compound  space group  case  method  average volume per atom [Å³ per atom]  experiment
Hf4BN2  R-3m  -  DFT-r2SCAN  13.7  -
Ti2ZnMgO6  R3  -  DFT-r2SCAN  10.3  -
InAu6Mg3  P21/m  -  DFT-r2SCAN  17.9  -
SnGa8  I4/mmm  -  DFT-PBEsol  18.9  -
Zn6Au4Y  P-6m2  -  DFT-r2SCAN  17.5  -
Li2GeS3  Cmc21  -  DFT-r2SCAN  21.1  -
Ta2CCl2  P-3m1  -  DFT-r2SCAN  17.6  -
spinel Cr2MgO4  -  -  DFT-r2SCAN  10.3  volume = 10.33 Å³/atom (diffraction)
SrMg2N2  P-3m1  -  DFT-r2SCAN  14.3  -
Y2Os  I4/mcm  -  DFT-r2SCAN  24.5  -
Ga20Ag3TlS32  C2  spin-unpolarized  DFT-HSE06  22.9  -
AlIn3N4  Cm  -  r²SCAN+rVV10  14.1  -
Heusler SnNi2Sc  Fm-3m  -  r²SCAN+rVV10  14.8  volume = 15.10 Å³/atom (diffraction)
Al2Li2SiO6  Cc  -  DFT-HSE06  10.6  -
Ba2Nb5O9  P4/mmm  -  DFT-r2SCAN  13.4  volume = 13.29 Å³/atom (diffraction)
PtSm2O4  Cmce  -  DFT-r2SCAN  14.1  -
ZnAg2GeTeS3  P1  -  r²SCAN+rVV10  22.9  -
Y3GeO7  C2221  -  DFT-r2SCAN  12.6  -
V6CoGe  Pm-3  -  DFT-r2SCAN  12.8  -
GaCs3Se3  P21/c  -  DFT-r2SCAN  38.8  -
Mo5W7  Cmmm  -  DFT-r2SCAN  15.8  -
La2Ni7Al3  P2/m  -  r²SCAN+rVV10  15.1  -
LiAg3  I4/mmm  -  DFT-r2SCAN  16.6  -
MgCd2Te3  Cc  -  r²SCAN+rVV10  34.2  -